Task: estimate the rigid-ion Morse (force field) result for tetragonal CaO<sub>3</sub>Ti.
Answer: volume 11.3 Å³/atom
Experiment gives CaO3Ti (I4/mcm) a volume of 11.76 Å³/atom (298 K, diffraction).

Task: estimate the PBE+D3(BJ) result for a Sn<sub>As</sub> center (site 1 of 2) in Al<sub>5</sub>As<sub>2</sub>P<sub>3</sub> in No. 160 (1 in 8) (remark: doubtful: the moment doesn't fit the electron count, so bands are partly filled on this k-mesh).
Answer: net spin moment of the cell 0.556 μB and largest spin moment on one atom 0.246 μB

Q: What does PW91 give for CuO<sub>8</sub>Rh<sub>4</sub>Zn in No. 216?
A: The density of states within about 0.4 eV of the Fermi level is 0.387 states/eV per atom.

Q: What does DFT-PBE give for a free-standing 2D crystal of Bi<sub>2</sub>GeTe<sub>4</sub>?
A: The electron affinity is 4.24 eV.

Q: What does DFT-PBE give for FeNi<sub>3</sub> in No. 59?
A: The net magnetic moment is 1.15 μB/atom.
In experiments on FeNi3 (Cu3Au type, Pm-3m), the saturation moment per atom is 1.2 μB (ordered, approximate).

Q: What does DFT-PBEsol give for a neutral Ti-on-Li antisite in LiTi2S4 in Fd-3m (28-atom cell, from the pure elements)?
A: The formation energy is 0.75 eV.

Task: estimate the revTPSS result for the (100) face of As<sub>2</sub>GaIn<sub>2</sub>Sb in No. 44 (8.6 Å film).
Answer: electron affinity 3.81 eV

Task: estimate the PBEsol+U result for CdCu<sub>2</sub>F<sub>8</sub>Zn in No. 97.
Answer: net magnetic moment 0.17 μB/atom

Q: What does DFT-PBE give for AsGa<sub>3</sub>InSb<sub>3</sub> in No. 38?
A: The theoretical band gap is 0.00 eV.

Q: What does DFT-PBE give for the (010) face of orthorhombic GeNi in No. 62 (5.2 Å film)?
A: The mean distance to the nearest neighbour is 2.330 Å, the distance between the film's outermost nuclei is 3.347 Å and the shortest distance between two atoms is 2.326 Å.

Task: estimate the DFT-PBE result for Co<sub>6</sub>MoTa in No. 123.
Answer: density of states within about 0.4 eV of the Fermi level 0.923 states/eV per atom, spin polarisation near the Fermi level -7.40 % and largest spin moment on one atom 0.273 μB

Q: What does r2SCAN+rVV10 give for a neutral Ga vacancy in InGaS3 in R3c (40-atom cell)?
A: The largest spin moment on one atom is 0.208 μB.

Q: What does DFT-PBE give for the (110) face of zinc-blende NSc (5.1 Å film)?
A: The electron affinity is 2.34 eV.

Q: What does LAK give for zircon-type O<sub>4</sub>SiTh?
A: The volume is 13.7 Å³/atom.
Experiment gives it a volume of 13.39 Å³/atom (diffraction).

Task: estimate the PET-OMat-S (machine-learned potential) result for BrCa<sub>2</sub>Cl<sub>3</sub> in No. 6.
Answer: elastic Debye temperature 237.9 K

Q: What does DFT-PBE give for 4H-Ge in No. 194?
A: The volume is 24.0 Å³/atom.
In experiments on Ge (Fd-3m), the volume is 22.63 Å³/atom (298 K, diffraction).